First-principles data

Calculations on rutile TiO2 [P42/mnm] (+2.25% biaxial strain in the (001) plane) with Buckingham (force field) yield a volume of 10.4 Å³ per atom. In experiments on unstrained TiO2 (P42/mnm), the volume is 10.41 Å³/atom (diffraction).

Calculations on 1T-PtSe₂ (under +1.5% shear between [11̄00] and [0001]) with DFT (LDA) yield a density of states within about 0.2 eV of the Fermi level of 0.261 states/eV per atom.

Calculations on willemite-II Si₃N₄ [No. 220] (under uniaxial strain of +1.5% in the [001] direction) with DFT-PBE (remark: doubtful) yield an electron effective mass of 0.72 electron masses. As measured, Si3N4 (amorphous) has an electron mass of 0.5 m_e (film, approximate value).

Calculations on L10 MnAl with DFT (LDA) yield a bulk modulus of 155 GPa.

With DFT-PBE, we obtain for Pt3Pb2TeS [R3m] (-0.75% biaxial strain in the (0001) plane) a computed band gap of 0.00 eV.

With mBJ+SOC, we obtain for SnSi₃C₄ [No. 215] (under biaxial strain of -0.5% in the (111) plane) an electron effective mass of 0.47 electron masses.

With PBE+U, we obtain for Co₂NiNb₂O₈ [No. 15] a magnetic moment of 0.61 μB per atom.

Calculations on Hg3Zn2S3Se2 [Cm] with DFT-PBEsol yield a formation energy of -0.40 eV per atom.

Calculations on PtCo₂Ni [No. 123] with MACE-MPA-0 (machine-learned potential) yield a bulk modulus of 215 GPa.

Calculations on Al₄Te₂SeS [No. 6] (under biaxial strain of -0.5% in the (100) plane) with DFT (LDA) (remark: doubtful) yield an electron effective mass of 0.59 electron masses.

Calculations on rock-salt PbTe [No. 225] with revTPSS yield a computed band gap of 0.83 eV. In the lab, it shows a band gap of 0.3 eV (rock-salt).

With PBE0@PBE, we obtain for ZrPtS4 [C2/m] (+0.8% uniaxial strain along [001]) a computed band gap of 1.75 eV.